Calculated properties

When rhombohedral Bi<sub>4</sub>S<sub>3</sub> [R-3m, #166] is calculated with LDA, the density of states within about 0.4 eV of the Fermi level is 0.158 states/eV per atom.
We ran r2SCAN on hexagonal Pb<sub>5</sub>GaMn<sub>6</sub>Zr [P-6m2, #187] (remark: not the ground state) and found that its density of states within about 0.4 eV of the Fermi level is 0.753 states/eV per atom, its spin polarisation near the Fermi level is -27.64 % and its largest spin moment on one atom is 3.310 μB.
When orthorhombic Zn<sub>6</sub>RuFe [Cmcm, #63] (shear strain of +0.75% between the [010] and [001] directions) is calculated with PBEsol, the density of states within about 0.4 eV of the Fermi level is 0.360 states/eV per atom, the largest spin moment on one atom is 2.060 μB, the energy relative to the unstrained cell is 0.200 meV/atom and the shear stress is 0.656 GPa.
When hexagonal Ru<sub>3</sub>Zr<sub>3</sub>Si<sub>2</sub>Ge [P-62c, #190] is calculated with BEEF-vdW, the density of states within about 0.4 eV of the Fermi level is 0.513 states/eV per atom.
We ran r2SCAN on trigonal HfSc<sub>2</sub>Ba<sub>3</sub>O<sub>9</sub> [P-3m1, #164] ((0001)-plane biaxial strain: -1%) and found that its density of states within about 0.4 eV of the Fermi level is 0.786 states/eV per atom, its energy relative to the unstrained cell is 2.475 meV/atom and its mean in-plane stress, positive in tension is -2.442 GPa.
When orthorhombic VNbO<sub>4</sub> [Pmn2<sub>1</sub>, #31] is calculated with TM, the density of states within about 0.4 eV of the Fermi level is 0.478 states/eV per atom, the spin polarisation near the Fermi level is 70.65 % and the largest spin moment on one atom is 1.721 μB.
When rhombohedral Ni<sub>3</sub>CoMgO<sub>8</sub> [R-3m, #166] ((11-20)-plane biaxial strain: +3%) is calculated with r2SCAN, the density of states within about 0.4 eV of the Fermi level is 0.643 states/eV per atom, the energy relative to the unstrained cell is 12.77 meV/atom and the mean in-plane stress, positive in tension is 6.522 GPa.
We ran LDA on tetragonal Ir<sub>6</sub>W<sub>2</sub>SiGe<sub>3</sub> [I4mm, #107] and found that its density of states within about 0.4 eV of the Fermi level is 0.531 states/eV per atom.
We ran PBEsol on monoclinic Fe<sub>3</sub>CrLi<sub>4</sub>O<sub>8</sub> [P2/m, #10] and found that its density of states within about 0.4 eV of the Fermi level is 0.513 states/eV per atom, its spin polarisation near the Fermi level is -64.23 % and its largest spin moment on one atom is 2.573 μB.
We ran vdW-DF2 on orthorhombic Pt<sub>2</sub>Ta<sub>2</sub>GeSi [Pmc2<sub>1</sub>, #26] (lattice fixed to that of Ta<sub>2</sub>Ni<sub>2</sub>GeSi) and found that its density of states within about 0.4 eV of the Fermi level is 0.510 states/eV per atom.
We ran r2SCAN on trigonal Pt<sub>3</sub>SnMoSe<sub>10</sub> [P3m1, #156] and found that its density of states within about 0.4 eV of the Fermi level is 0.240 states/eV per atom.
When trigonal Sn<sub>3</sub>W<sub>2</sub>S<sub>2</sub>Se<sub>8</sub> [P3m1, #156] is calculated with r²SCAN+rVV10, the density of states within about 0.4 eV of the Fermi level is 0.252 states/eV per atom.
When orthorhombic CuSn<sub>2</sub>O<sub>3</sub> [Pmmn, #59] is calculated with mTASK, the density of states within about 0.4 eV of the Fermi level is 0.342 states/eV per atom.
When Cu3ZnAl2 [Immm] is calculated with TM, the density of states within about 0.4 eV of the Fermi level is 0.181 states/eV per atom.
We ran r²SCAN+D3(BJ) on triclinic ScICl [P1, #1] ((001)-plane biaxial strain: -1.5%) (remark: doubtful: the average over energy may be far from the value at the Fermi level itself, and can even change the other way) and found that its density of states within about 0.4 eV of the Fermi level is 0.574 states/eV per atom.
We ran GFN1-xTB (tight binding) on trigonal Ge<sub>8</sub>SiC<sub>7</sub> [P3m1, #156] (at 1 GPa) and found that its density of states within about 0.4 eV of the Fermi level is 0.248 states/eV per atom.
When monoclinic Nb<sub>12</sub>O<sub>29</sub> is calculated with LDA, the density of states within about 0.4 eV of the Fermi level is 0.171 states/eV per atom.
When Ruddlesden–Popper Cr<sub>3</sub>Sr<sub>4</sub>O<sub>10</sub> is calculated with PBEsol (remark: not the ground state), the density of states within about 0.4 eV of the Fermi level is 0.469 states/eV per atom, the spin polarisation near the Fermi level is 85.85 % and the largest spin moment on one atom is 1.820 μB.
We ran PBEsol on monoclinic Cd<sub>8</sub>S<sub>5</sub>SeTe<sub>2</sub> [P2/m, #10] and found that its density of states within about 0.4 eV of the Fermi level is 0.206 states/eV per atom.
When monoclinic Ni<sub>2</sub>Ti<sub>2</sub>SiGe [P2<sub>1</sub>/m, #11] (at 8 GPa) is calculated with PBEsol (remark: doubtful: the average over energy may be far from the value at the Fermi level itself, and can even change the other way), the density of states within about 0.4 eV of the Fermi level is 0.497 states/eV per atom.
We ran PBEsol on pyrochlore yttrium ruthenate (uniaxial strain ε = -1.5% along [001]) and found that its density of states within about 0.4 eV of the Fermi level is 0.694 states/eV per atom, its spin polarisation near the Fermi level is -13.55 % and its largest spin moment on one atom is 0.215 μB. In experiments on unstrained Y2Ru2O7 (cubic pyrochlore, Fd-3m), the ordered moment is 1.36 μB (for Ru, neutron powder diffraction).
When cubic Pt<sub>3</sub>IrMo<sub>12</sub> [Fm-3, #202] is calculated with r2SCAN, the density of states within about 0.4 eV of the Fermi level is 1.004 states/eV per atom.
We ran PBEsol on TaNbN2 [P-3m1] (on the lattice of TaMoN2) and found that its density of states within about 0.4 eV of the Fermi level is 0.268 states/eV per atom.
When monoclinic Ni<sub>3</sub>Co<sub>3</sub>Ge<sub>2</sub>Si<sub>4</sub> [Pm, #6] (at 16 GPa) is calculated with MS2 (remark: doubtful: the average over energy may be far from the value at the Fermi level itself, and can even change the other way), the density of states within about 0.4 eV of the Fermi level is 0.434 states/eV per atom.